Volume, by material and method

### LiCa3OsO6 (R-3c)
| source | value | notes |
|---|---|---|
| PBEsol | 11.84 Å³/atom | calculated |
| PBE | 12.37 Å³/atom | calculated |
| LDA | 11.38 Å³/atom | calculated |
| SCAN | 11.98 Å³/atom | calculated |
| r2SCAN | 12.08 Å³/atom | calculated |
| HSEsol | 11.74 Å³/atom | calculated |
| HSE06 | 12.09 Å³/atom | calculated |
| PBE0 | 12.09 Å³/atom | calculated |
| measured | 12.17 Å³/atom | 290 K, diffraction |

### DyNiSn (Pnma)
| source | value | notes |
|---|---|---|
| r2SCAN | 20.06 Å³/atom | calculated |
| PBE | 20.33 Å³/atom | calculated |
| measured | 20.26 Å³/atom | diffraction |

### LiZnPS4 (I-4)
| source | value | notes |
|---|---|---|
| PET-OMat-S (machine-learned potential) | 21.98 Å³/atom | calculated |
| rSCAN | 21.26 Å³/atom | calculated |
| r2SCAN | 21.35 Å³/atom | calculated |
| PBEsol | 20.8 Å³/atom | calculated |
| r²SCANh | 21.32 Å³/atom | calculated |
| PBE | 21.97 Å³/atom | calculated |
| LDA | 19.84 Å³/atom | calculated |
| optB86b-vdW | 20.98 Å³/atom | calculated |
| measured | 20.96 Å³/atom | diffraction |

### C6H8AgN3O2 (P21)
| source | value | notes |
|---|---|---|
| r²SCAN+rVV10 | 9.13 Å³/atom | calculated |
| measured | 9.62 Å³/atom | 296 K, diffraction |

### Gd3CoNi (C2/m)
| source | value | notes |
|---|---|---|
| r2SCAN | 23.28 Å³/atom | calculated |
| PBE+U | 23.2 Å³/atom | calculated |
| measured | 23.03 Å³/atom | 296 K, diffraction |

### Nd2Zn5Sn (Cmcm)
| source | value | notes |
|---|---|---|
| r2SCAN | 20.57 Å³/atom | calculated |
| measured | 20.81 Å³/atom | 200 K, diffraction |

### TlPF6 (Pa-3)
| source | value | notes |
|---|---|---|
| r2SCAN | 14.86 Å³/atom | calculated |
| r²SCAN+rVV10 | 14.15 Å³/atom | calculated |
| measured | 15.64 Å³/atom | diffraction |

### C3H7ClN6 (C2/m)
| source | value | notes |
|---|---|---|
| r²SCAN+rVV10 | 9.48 Å³/atom | calculated |
| measured | 9.81 Å³/atom | diffraction |

### CoMo2S4 (C2/m)
| source | value | notes |
|---|---|---|
| MACE-MPA-0 (machine-learned potential) | 15.3 Å³/atom | calculated |
| PET-OMat-S (machine-learned potential) | 15.27 Å³/atom | calculated |
| PBE | 15.23 Å³/atom | calculated |
| PET-OMAD-S (machine-learned potential) | 14.55 Å³/atom | calculated |
| GFN1-xTB (tight binding) | 16.01 Å³/atom | calculated |
| PBEsol | 14.56 Å³/atom | calculated |
| r2SCAN | 15.81 Å³/atom | calculated |
| measured | 15.82 Å³/atom | diffraction |

### NaSm2IrO6 (P21/c)
| source | value | notes |
|---|---|---|
| r2SCAN | 12.61 Å³/atom | calculated |
| measured | 12.66 Å³/atom | 294 K, diffraction |

### Ca2AlF7 (Pnma)
| source | value | notes |
|---|---|---|
| r2SCAN | 12.77 Å³/atom | calculated |
| r²SCAN+rVV10 | 12.6 Å³/atom | calculated |
| measured | 12.84 Å³/atom | diffraction |

### RbNH2SO3 (Pbca)
| source | value | notes |
|---|---|---|
| r2SCAN | 13.08 Å³/atom | calculated |
| measured | 13.11 Å³/atom | 298 K, diffraction |